Calculated properties

* T′-CuLa₂O₄ in I4/mmm, (001) biaxial strain, ε = +1%: DFT-r2SCAN mean density of states in a window of roughly ±0.2 eV centred on EF 0.111 states/eV per atom, total energy per atom referenced to zero strain 2.894 meV/atom, average of the two in-plane principal stresses (tension taken as positive) 3.183 GPa
* orthorhombic As₂BaCaZn in Cmc2₁: DFT-PBEsol (remark: without LO-TO splitting) highest Γ-point phonon frequency 248 cm-1
* Ni4SeTe3 in R3m: DFT-r2SCAN softest optical mode frequency at q = 0 (negative if unstable) 19.55 cm-1
* trigonal CoNi₃Pt₂ in P3m1: HSEsol mean density of states in a window of roughly ±0.2 eV centred on EF 0.420 states/eV per atom, spin polarisation near the Fermi level -41.30 %, largest on-site spin moment 2.024 μ_B
* rhombohedral Al₃PdTi₂ in R3̄m: PET-OMat-S (machine-learned potential) (remark: without LO-TO splitting) highest Γ-point phonon frequency 506 cm-1
* monoclinic ordered HgSe₀.₅S₀.₂₅Te₀.₂₅ in Pm: r2SCAN+D4 (remark: doubtful: it includes the strain energy of another functional's geometry) formation enthalpy -0.19 eV/atom
* SrBiAsO6 in P312, +2.4% biaxial strain in the (0001) plane, other dimensions held: DFT-PBEsol total energy per atom referenced to zero strain 15.31 meV/atom, average of the two in-plane principal stresses (tension taken as positive) 6.845 GPa
* 2H-Se₂W, +1% uniaxial strain parallel to [112̄0]: HSE06+D3(BJ) computed band gap 1.47 eV [lab value: unstrained Se2W (2H, P63/mmc): band gap = 1.2 eV]